Simulation summary

We ran PBE0 on AlGaTe3 (No. 36) and found that its calculated VBM–CBM gap is 2.1 eV.
We ran mBEEF on AsLu2O2 (No. 139) and found that its calculated VBM–CBM gap is 0.0 eV.
When ordered ZnGe0.5Si0.5N2 (No. 82) ((001) biaxial strain, ε_∥ = -3%, ε_⊥ = 0) is calculated with HSE06 hybrid DFT, the calculated VBM–CBM gap is 4.5 eV.
We ran HSE06 hybrid DFT on CdLi2SeSnTe3 (No. 8) and found that its calculated VBM–CBM gap is 1.6 eV.
When AlPt3 (No. 225) is calculated with rev-vdW-DF2, the calculated VBM–CBM gap is 0.0 eV.
We ran HSE06 hybrid DFT on ordered Ba0.25Sr0.75O (No. 221) and found that its calculated VBM–CBM gap is 3.9 eV.
We ran vdW-DF3-opt1 on Ag2CdSnS3Se (Cm) and found that its calculated VBM–CBM gap is 0.0 eV.
When GaAlS2 (P-6m2) is calculated with r2SCAN meta-GGA, the calculated VBM–CBM gap is 1.9 eV.
Measurements on SiSe2 (phase not stated) at ambient pressure find a band gap of 2.4 eV. We ran r2SCAN0 on orthorhombic SiSe2 (Ibam) (at 1 GPa) and found that its calculated VBM–CBM gap is 3.4 eV.
When CN4Rb4Si (No. 12) (constrained to the K4SiCN4 lattice) is calculated with PBEsol+D3(BJ), the calculated VBM–CBM gap is 1.4 eV.
In experiments on Al0.75Ga0.25N (alloy, wurtzite, P63mc), the band gap is 5.25 eV (film, 300 K, deep-UV photoluminescence). We ran r2SCAN meta-GGA on GaAl3N4 (R3m) (at 4 GPa) and found that its calculated VBM–CBM gap is 3.5 eV.
When PS2 (No. 12) is calculated with HSE06+D3(BJ), the calculated VBM–CBM gap is 1.3 eV.